Computed values

compound; symmetry; case; theory; remark; result; lab value
ordered Sr₀.₂₅Ca₀.₇₅Cu; P3m1; uniaxially strained by +2% along [11̄00]; PET-OMAD-S (machine-learned potential); -; average volume per atom 27 Å3/atom; -
Fe₂Mn₃Pt; P3m1; -; DFT-PBEsol; "not the ground state; doubtful"; average volume per atom 11 Å3/atom; -
GeO₆Si₂; C222; -1.6% (001) biaxial strain; HSE06@PBE; -; calculated electronic band gap 6.6 eV; -
VFePdNi; P2/m; -; DFT-PBEsol; -; "volumetric mass density 9.197 g/cc; avg. NN distance r_NN 2.543 Å; length of lattice vector a 4.512 Å; lattice parameter b 2.582 Å; cell length c 4.530 Å; lattice parameter β (conventional cell) 111.5 °"; -
Cl₃H₄PPb; R3; -; DFT-r2SCAN; -; average volume per atom 20 Å3/atom; -
SnSb2Se2Te2; Imm2; -; DFT-r2SCAN; -; average volume per atom 31 Å3/atom; -
Hg₂MgSTe₂; P3m1; -; rVV10; -; calculated electronic band gap 0.0 eV; -
Cd₁₂V; Im3̄; -; DFT-PBEsol; -; average volume per atom 21 Å3/atom; -
high-pressure clinoenstatite (magnesium metasilicate); -; -; DFT (LDA); -; calculated electronic band gap 4.7 eV; MgSiO3 (enstatite, Pbca): band gap 8.8 eV (300 K, normal-incidence specular reflectance)
KO₃Ru; R3̄; -; DFT (LDA); doubtful: it includes the strain energy of another functional's geometry; formation energy from the elements -1.6 eV per atom; -
AlBaO₄Pr; I4mm; -; DFT-PBEsol; -; "volumetric mass density 6.744 g/cc; avg. NN distance r_NN 2.104 Å; length of lattice vector a 3.795 Å; cell length c 12.62 Å; average Pr-site bond length (9 nearest neighbors) 2.578 Å"; -
C₁₀H₆N₄O₄; Fmmm; -; HSE06+D3(BJ); -; calculated electronic band gap 3.2 eV; -
ordered ZrS₁.₅Se₀.₅; Pm; -; N12; doubtful: it includes the strain energy of another functional's geometry; formation energy from the elements -1.4 eV per atom; -
AsP₂Se₆Tl; P2₁; -; MACE-MPA-0 (machine-learned potential); -; lowest optical-branch frequency at the BZ center (negative for an imaginary mode) 18.76 cm-1; -
ditantalum silicide (Ta₂Si); I4/mcm; uniaxially strained by -0.8% along [100]; DFT-r2SCAN; -; "density of states within about 0.2 eV of the Fermi energy 0.499 states/eV per atom; energy relative to the unstrained structure 0.835 meV per atom; longitudinal stress in uniaxial tension (+) or compression (−) -1.988 GPa"; -
Co₂InLu; Pmma; -; DFT-PBEsol; -; "density of states within about 0.2 eV of the Fermi energy 1.292 states/eV per atom; spin polarization near E_F -55.67 %; largest local magnetic moment (spin contribution) 1.325 Bohr magnetons"; -
BaCdGa₂Mg; F222; -; PET-OMat-S (machine-learned potential); -; average volume per atom 26 Å3/atom; -
CoLaSn₆; P4/mmm; under 0.5 GPa pressure; DFT-PBEsol; -; average volume per atom 25 Å3/atom; -
AsB₂Sb; Cm; uniaxially strained by +2% along [100]; r²SCAN-L; -; "directional harmonic mean hole mass ⟨1/m_h*⟩⁻¹ 0.288 m0; energy relative to the unstrained structure 4.538 meV per atom; longitudinal stress in uniaxial tension (+) or compression (−) 4.630 GPa"; -
BaCoH₆Li; F4̄3m; -; MACE-MPA-0 (machine-learned potential); without LO-TO splitting; highest-frequency Γ mode without LO–TO splitting 1842 cm-1; -
MgAgAlSe3; Cm; Cm order with 71% unlike pairs; BEEF-vdW; -; calculated electronic band gap 1.0 eV; -
LiCuAg2Cl4; Amm2; -; DFT-PBEsol; -; "volumetric mass density 4.019 g/cc; avg. NN distance r_NN 2.371 Å"; -
C₈H₆O₄S₂W; P1̄; under 3 GPa pressure; HSE06+D3; -; electron band mass 2.82 m0; -
Au₂BiK₄P; Amm2; uniaxially strained by +2% along [100]; PET-OMAD-S (machine-learned potential); -; average volume per atom 32 Å3/atom; -
BiRbSTe; R3m; -; WC; -; calculated electronic band gap 1.3 eV; -
Pb4CdS4Te; I4/m; -; mBEEF; doubtful: it includes the strain energy of another functional's geometry; formation energy from the elements -0.5 eV per atom; -
vanadium ditelluride (VTe₂); R3m; under 1.5 GPa pressure; LDA (VWN); doubtful: differences from other cells or methods may come from unequal k-meshes, smearings or other settings; net magnetization 0.2 μB/atom; -
Ir₂RuZr; P4/mmm; -; r²SCAN+SOC; -; density of states within about 0.2 eV of the Fermi energy 0.993 states/eV per atom; -
LiSbSr; P6₃/mmc; -; optPBE-vdW; -; average volume per atom 28 Å3/atom; LiSbSr (Pnma): volume 27.29 Å³/atom (diffraction)
TaZn; P4/nmm; -; DFT-PBEsol; -; "density of states within about 0.2 eV of the Fermi energy 0.862 states/eV per atom; mean carrier speed at the Fermi energy 4.167 10⁵ m/s"; -
AlFS; P1̄; -; DD-RSH-CAM; -; calculated electronic band gap 6.1 eV; -
Al₃CeIn₅Pd₂; Cm; -3% (100) biaxial strain; DFT-r2SCAN; -; net magnetization 0.1 μB/atom; -